[r²SCANh] monoclinic AgIn(SeO4)2 [No. 12]: calculated VBM–CBM gap = 2.59 eV
[DD-RSH-CAM with spin-orbit coupling] monoclinic AgCd2InS4 [No. 8]: calculated VBM–CBM gap = 1.76 eV
[HSE06] rhombohedral Rb4BeP2 [No. 166]: calculated VBM–CBM gap = 1.68 eV
[r²SCAN+rVV10] tetragonal La2O [No. 123]: calculated VBM–CBM gap = 0.00 eV
[HSE06] monoclinic LiH9C5O2 [No. 14]: calculated VBM–CBM gap = 7.08 eV
[B3LYP] tetragonal Cu7PtP8N16 [No. 82]: calculated VBM–CBM gap = 2.32 eV
[r²SCAN+rVV10] orthorhombic Hf3B4 [No. 71]: calculated VBM–CBM gap = 0.00 eV
[r²SCAN] monoclinic AgHgS [No. 14]: calculated VBM–CBM gap = 1.16 eV
[HSEsol] triclinic Ag8Ga7SbTe8S8 [No. 1]: calculated VBM–CBM gap = 1.56 eV
[r²SCAN+rVV10] orthorhombic Ba3PdBi2 [No. 62]: calculated VBM–CBM gap = 0.37 eV
[HSE06] monoclinic C4S2F12 [No. 14]: calculated VBM–CBM gap = 5.76 eV
[HSE06] monoclinic Bi4Te3S3 [No. 8]: calculated VBM–CBM gap = 0.64 eV [observed: Bi2Te1.5S1.5 (alloy, R-3m): band gap = 0.2 eV (ARPES at 10-80 K)]
[GGA-PBEsol] AgSbTe2 [R-3m]: calculated VBM–CBM gap = 0.00 eV [observed: AgSbTe2 (Fm-3m): band gap = 0.01 eV (very narrow gap, indirect)]
[r²SCAN0] orthorhombic Ca7Mg24ZnO32 [No. 69]: calculated VBM–CBM gap = 7.23 eV
[GGA-PBEsol] rock-salt BaO [Fm-3m]: calculated VBM–CBM gap = 1.84 eV [observed: band gap = 3.8 eV]
[GGA-PBEsol] rhombohedral BaCu4As2 [No. 166]: calculated VBM–CBM gap = 0.00 eV
[HSE06] monoclinic BaTi2O5 (barium dititanate) [No. 5]: calculated VBM–CBM gap = 3.80 eV [observed: band gap = 3.4 eV (single crystal, optical absorption edge)]
[rVV10] tetragonal HfTaSe [No. 129]: calculated VBM–CBM gap = 0.00 eV
[DD-RSH-CAM with spin-orbit coupling] rhombohedral Mg3HgTe4 [No. 160]: calculated VBM–CBM gap = 1.73 eV
[HSE06] orthorhombic Si2(CN2)N2 [No. 41]: calculated VBM–CBM gap = 5.77 eV
[HSE06] Tl2HgSiTe4 [I-42m]: calculated VBM–CBM gap = 0.88 eV
[HSE06] monoclinic LiVP4O12·6H2O [No. 15]: calculated VBM–CBM gap = 4.21 eV
[r²SCAN] orthorhombic ErFeO3 (erbium orthoferrite) [No. 62] (remark: 4f levels left out): calculated VBM–CBM gap = 1.64 eV [observed: ErFeO3 (Pnma): band gap = 2.1 eV (nanostructure)]
[an optimally tuned hybrid with spin-orbit coupling] tetragonal Rb2TeCl4 [No. 139]: calculated VBM–CBM gap = 4.85 eV